First-principles data

We ran DFT (r2SCAN) on P substituting for Se in LuTlSe2 in R-3m (7.14% P) and found that its cell parameter a is 4.083 Å, its cell parameter along the c axis is 22.96 Å, its average distance from the dopant site to its 3 nearest neighbors is 2.755 Å and its change in cell volume per atom is -1.356 %.
When the (010) surface plane of TiZrSi4 in Amm2 (5.4 Å film) is calculated with DFT-PBEsol, the surface formation energy is 2.2 J m⁻².
When the (100) surface plane of Al3Cu3Ru4 in C2/m (21.8 Å film) is calculated with DFT (LDA), the WF is 4.1 eV.
We ran HSEsol on a freestanding sheet of TiS3 in P21/m (2 layers) and found that its calculated bandgap energy is 1.1 eV. As measured, bulk TiS3 (P21/m) has a band gap of 1.0 eV.